harmonic phonons (r²SCAN+U, with PBEsol+U's Born charges) run on Lu4HfMo3O14 (space group R-3, #148) finished: lowest q = 0 optical phonon wavenumber at the r2SCAN+U level (negative for an unstable mode) = 10 cm⁻¹, highest Γ-point phonon frequency without LO-TO splitting (r2SCAN+U) = 792 cm⁻¹, lowest phonon frequency at cell-doubling wave vectors (r2SCAN+U, negative if imaginary) = 24 cm⁻¹, r2SCAN+U most negative phonon frequency (0 if no imaginary modes) = 0 cm⁻¹, phonon ω_max (r2SCAN+U) = 799 cm⁻¹, average vibrational frequency from r2SCAN with a Hubbard U correction = 329 cm⁻¹
r²SCAN+U, harmonic run on Cr3O5 (space group C2/c, #15) finished: lowest q = 0 optical phonon wavenumber at the r2SCAN+U level (negative for an unstable mode) = 183 cm⁻¹, highest Γ-point phonon frequency without LO-TO splitting (r2SCAN+U) = 633 cm⁻¹, lowest phonon frequency at cell-doubling wave vectors (r2SCAN+U, negative if imaginary) = 99 cm⁻¹, r2SCAN+U most negative phonon frequency (0 if no imaginary modes) = 0 cm⁻¹, phonon ω_max (r2SCAN+U) = 648 cm⁻¹, average vibrational frequency from r2SCAN with a Hubbard U correction = 419 cm⁻¹
r²SCAN+U, harmonic run on La3Ni2O7 (space group P2_1/m, #11), element: O finished: lowest q = 0 optical phonon wavenumber at the r2SCAN+U level (negative for an unstable mode) = 36 cm⁻¹, highest Γ-point phonon frequency without LO-TO splitting (r2SCAN+U) = 627 cm⁻¹, lowest phonon frequency at cell-doubling wave vectors (r2SCAN+U, negative if imaginary) = 27 cm⁻¹, r2SCAN+U most negative phonon frequency (0 if no imaginary modes) = 0 cm⁻¹, phonon ω_max (r2SCAN+U) = 644 cm⁻¹, average vibrational frequency from r2SCAN with a Hubbard U correction = 286 cm⁻¹
r²SCAN+U, harmonic run on Cu2Ta4O11 (space group C2/c) finished: lowest q = 0 optical phonon wavenumber at the r2SCAN+U level (negative for an unstable mode) = 36 cm⁻¹, highest Γ-point phonon frequency without LO-TO splitting (r2SCAN+U) = 906 cm⁻¹, lowest phonon frequency at cell-doubling wave vectors (r2SCAN+U, negative if imaginary) = 13 cm⁻¹, r2SCAN+U most negative phonon frequency (0 if no imaginary modes) = -12 cm⁻¹, phonon ω_max (r2SCAN+U) = 906 cm⁻¹
harmonic phonons (r²SCAN+U, with PBEsol+U's Born charges) run on Fe2O3 (space group I41/amd), element: Fe finished: lowest q = 0 optical phonon wavenumber at the r2SCAN+U level (negative for an unstable mode) = 86 cm⁻¹, highest Γ-point phonon frequency without LO-TO splitting (r2SCAN+U) = 729 cm⁻¹, lowest phonon frequency at cell-doubling wave vectors (r2SCAN+U, negative if imaginary) = 46 cm⁻¹, r2SCAN+U most negative phonon frequency (0 if no imaginary modes) = 0 cm⁻¹, phonon ω_max (r2SCAN+U) = 731 cm⁻¹, average vibrational frequency from r2SCAN with a Hubbard U correction = 366 cm⁻¹; vs lab value: Fe2O3 (corundum-type alpha, R-3c): highest zone-centre phonon 610 cm⁻¹ (powder, Raman spectroscopy)
harmonic phonons (r²SCAN+U, with PBEsol+U's Born charges) run on CrF2 (space group P42/mnm) finished: lowest q = 0 optical phonon wavenumber at the r2SCAN+U level (negative for an unstable mode) = 27 cm⁻¹, highest Γ-point phonon frequency without LO-TO splitting (r2SCAN+U) = 455 cm⁻¹, lowest phonon frequency at cell-doubling wave vectors (r2SCAN+U, negative if imaginary) = 34 cm⁻¹, r2SCAN+U most negative phonon frequency (0 if no imaginary modes) = 0 cm⁻¹, phonon ω_max (r2SCAN+U) = 572 cm⁻¹, average vibrational frequency from r2SCAN with a Hubbard U correction = 261 cm⁻¹
harmonic phonons (r²SCAN+U, with PBEsol+U's Born charges) run on Li2VO3 (space group C2/m, #12) finished: lowest q = 0 optical phonon wavenumber at the r2SCAN+U level (negative for an unstable mode) = 170 cm⁻¹, highest Γ-point phonon frequency without LO-TO splitting (r2SCAN+U) = 666 cm⁻¹, lowest phonon frequency at cell-doubling wave vectors (r2SCAN+U, negative if imaginary) = 96 cm⁻¹, r2SCAN+U most negative phonon frequency (0 if no imaginary modes) = 0 cm⁻¹, phonon ω_max (r2SCAN+U) = 789 cm⁻¹, average vibrational frequency from r2SCAN with a Hubbard U correction = 393 cm⁻¹
harmonic phonons (r²SCAN+U, with PBEsol+U's Born charges) run on NiSn(BO3)2 (space group R-3, #148), element: Sn finished: lowest q = 0 optical phonon wavenumber at the r2SCAN+U level (negative for an unstable mode) = 205 cm⁻¹, highest Γ-point phonon frequency without LO-TO splitting (r2SCAN+U) = 1248 cm⁻¹, lowest phonon frequency at cell-doubling wave vectors (r2SCAN+U, negative if imaginary) = 105 cm⁻¹, r2SCAN+U most negative phonon frequency (0 if no imaginary modes) = 0 cm⁻¹, phonon ω_max (r2SCAN+U) = 1389 cm⁻¹, average vibrational frequency from r2SCAN with a Hubbard U correction = 547 cm⁻¹
harmonic phonons (r²SCAN+U, with PBEsol+U's Born charges) run on CuSiF6 (space group P-1, #2) finished: lowest q = 0 optical phonon wavenumber at the r2SCAN+U level (negative for an unstable mode) = 117 cm⁻¹, highest Γ-point phonon frequency without LO-TO splitting (r2SCAN+U) = 739 cm⁻¹, lowest phonon frequency at cell-doubling wave vectors (r2SCAN+U, negative if imaginary) = 68 cm⁻¹, r2SCAN+U most negative phonon frequency (0 if no imaginary modes) = 0 cm⁻¹, phonon ω_max (r2SCAN+U) = 872 cm⁻¹, average vibrational frequency from r2SCAN with a Hubbard U correction = 370 cm⁻¹
harmonic phonons (r²SCAN+U, with PBEsol+U's Born charges) run on Bi2FeGaO6 (space group Pc) finished: lowest q = 0 optical phonon wavenumber at the r2SCAN+U level (negative for an unstable mode) = 53 cm⁻¹, highest Γ-point phonon frequency without LO-TO splitting (r2SCAN+U) = 674 cm⁻¹, lowest phonon frequency at cell-doubling wave vectors (r2SCAN+U, negative if imaginary) = 38 cm⁻¹, r2SCAN+U most negative phonon frequency (0 if no imaginary modes) = 0 cm⁻¹, phonon ω_max (r2SCAN+U) = 674 cm⁻¹, average vibrational frequency from r2SCAN with a Hubbard U correction = 301 cm⁻¹